First-principles data

double perovskite Sr2CuTeO6 by HSE06 hybrid DFT => calculated band gap 3.12 eV
CdAlAsSe (R3m) by DFT-LDA => energy of formation -0.51 eV per atom
Li2CuGe(111) slab (No. 216) by r2SCAN+rVV10 => surface energy 0.83 J/m²
Mo3Si4 (I4/mmm), (103) surface by r2SCAN meta-GGA => surface energy 2.50 J/m²
ScSe3(102) slab (No. 11) by r2SCAN+rVV10 => surface energy 0.33 J/m²
MgZnO2 (I-42d) by r2SCAN+rVV10 => volume 11.7 Å³ per atom
ordered Mg0.5Cd0.25Zn0.25S (No. 31) by r2SCAN+rVV10 => volume 22.3 Å³ per atom
Na3GdI3Br3 (No. 146) by an estimate of Ce³⁺'s light (r2SCAN+U ΔSCF and a learned potential's force constants, scaled to measurement) => estimated energy of Ce³⁺'s 5d-4f emission 3.23 eV
TlGa15Ge8S8 (C2), (20-3) surface by r2SCAN meta-GGA (remark: may be polar) => surface energy 0.70 J/m²
CdIn4Sb4Te (P1) by r2SCAN+rVV10 => volume 34.8 Å³ per atom
Er3InN(100) slab (No. 221) by RPBE => adsorption energy of whole N2 in RPBE -3.24 eV
VNiP (No. 62) by DFT-LDA => shear modulus 111 GPa, Young's modulus 291 GPa
Zr2Fe7 (C2/m) by r2SCAN meta-GGA => energy of formation -0.11 eV per atom
Sr4TiN4 (No. 2) by HSE06 hybrid DFT => net moment 0.00 μB per atom
Ti6PdGaN2 (No. 225) by r2SCAN meta-GGA => states at Fermi level 0.711 per eV per atom
AgMg2InTe4 (I-42m), face: (1 0 2) by a search for surface states (r2SCAN+rVV10) => calculated part of the gap that surface states fill 0.13 eV, calculated reach of filled surface states into the gap 0.13 eV, calculated reach of empty surface states into the gap 0.00 eV
Th4PdAg (No. 97), H in an interstitial position (H_i) by r2SCAN meta-GGA => binding energy of one added H atom 0.61 eV, volume that one added H atom takes up 3.2 Å³, change of the cell's net moment with one H atom added 0.00 μB
Au2SnO3 (No. 19) by r2SCAN meta-GGA => energy of formation -0.60 eV per atom
α-quartz-type GaAsO4 by TASK => calculated excess of the least direct gap over the band gap in TASK 0.06 eV
NaMoO3 (No. 14) by r2SCAN+U => volume 11.4 Å³ per atom
Tc3Ni (No. 194) by r2SCAN meta-GGA => density 11.10 g/cm³, energy above competing phases -62 meV/atom, cohesive energy 5.98 eV/atom, states at Fermi level 0.51 per eV per atom
Zr2PdAl2 (No. 55), NM calculation by r2SCAN meta-GGA => volume 18.4 Å³ per atom
Sb3TeS6(10-2) slab (No. 11) by r2SCAN+rVV10 (remark: perhaps lowered by a distortion) => surface energy 0.21 J/m²
Fe5Pt6Ga (Immm), neutral Fe vacancy, Fe-rich by r2SCAN meta-GGA => defect formation energy 1.02 eV
Y4Bi8Ta3WO28 (No. 10) by r2SCAN meta-GGA => volume 14.1 Å³ per atom
pyrite-type MgSe2(100) slab by r2SCAN meta-GGA => adsorption energy of whole H2 in r2SCAN -0.09 eV
Cu2BeSnS4 (No. 121) by r2SCAN meta-GGA => net moment 0.00 μB per atom
PbGa8Si7O28 (No. 1) by r2SCAN meta-GGA => net moment 0.00 μB per atom
PtTl2 (No. 140) by r2SCAN+rVV10 => energy of formation -0.11 eV per atom
Fe5Si2B(001) slab (No. 140) by r2SCAN meta-GGA => adsorption energy of O by r2SCAN -0.57 eV, adsorption energy of N by r2SCAN -0.94 eV, adsorption energy of N less that of O by r2SCAN -0.368 eV
YCuAs2 (No. 129), NM calculation by r2SCAN meta-GGA => volume 18.7 Å³ per atom [experiment: YCuAs2 (P4/nmm): volume 18.67 Å³/atom (293 K, diffraction)]
Y4AsTe3 (Cmmm), compare: mixture by RPBE => volume in RPBE 29.16 Å³ per atom, formation energy in RPBE -1.377 eV per atom